First-principles data

Within WC, the (001) YNbO₄ surface in P2/c (d_slab = 10.5 Å) is found to have a calculated minimum direct band gap of 3.588 eV. When bulk YNbO4 (C2/c) is measured, the band gap is 4.1 eV. the (111) C surface in Fd3̄m (d_slab = 22.7 Å, hydrogen termination) was studied in r2SCAN+D4, where its calculated minimum direct band gap equals 2.996 eV. In experiments on bulk C (Fd-3m), the smallest direct gap is 7.3 eV (ultraviolet reflectance with Kramers-Kronig analysis). A sheet of α-SnS in Pnma (1 layer) was studied in rev-vdW-DF2 (remark: doubtful), where its calculated minimum direct band gap equals 1.475 eV. When bulk SnS (orthorhombic puckered-layer (Pmcn), Pnma) is measured, the smallest direct gap is 1.28 eV (300 K, polarized reflection/transmission). A sheet of PbBrI in R3m (2 monolayers) was studied in HSE06@PBE, where its calculated minimum direct band gap equals 3.339 eV. Within LDA, InGaSe₂ in Pm is found to have a calculated minimum direct band gap of 0.287 eV. Within HSE06@PBE, the (010) Ga₃P₂As surface in Imm2 (d_slab = 11.7 Å) is found to have a calculated minimum direct band gap of 2.251 eV. Within LDA, 2H-LiNbS2 in P63/mmc is found to have a calculated minimum direct band gap of 1.635 eV. Within HSE06, the (112̄0) Mg₂CdZnO₄ surface in P3m1 (d_slab = 8.3 Å) is found to have a calculated minimum direct band gap of 3.063 eV. GeSiO₄ in C222₁ was studied in PBE0@PBE, where its calculated minimum direct band gap equals 7.216 eV. the (010) HgZn₅Te₆ surface in Cm (d_slab = 19.5 Å) was studied in HSE06@PBE, where its calculated minimum direct band gap equals 1.877 eV. Within HSE06@PBE, a (0001) film of Al2O3 (about 11 Å thick, with In for the outermost Al) is found to have a calculated minimum direct band gap of 3.686 eV. Within PBE+D3(BJ), norsethite BaMgC₂O₆ in R3̄m is found to have a calculated minimum direct band gap of 4.192 eV. the (110) SrCa₂F₆ surface in Immm (d_slab = 13.0 Å) was studied in PBE+D3(BJ), where its calculated minimum direct band gap equals 6.513 eV. the (001) CaO surface (d_slab = 14.5 Å) was studied in HSE06@PBE, where its calculated minimum direct band gap equals 4.324 eV. When bulk CaO (NaCl structure, Fm-3m) is measured, the smallest direct gap is 6.88 eV (2 K, at X). Within HSE06@PBE, the (100) Sr₂MgB₂S₆ surface in C2/m (d_slab = 14.5 Å) is found to have a calculated minimum direct band gap of 2.559 eV. Within PBE+D3(BJ), a sheet of BiSbSTe₂ in R3m (2 monolayers) is found to have a calculated minimum direct band gap of 0.406 eV.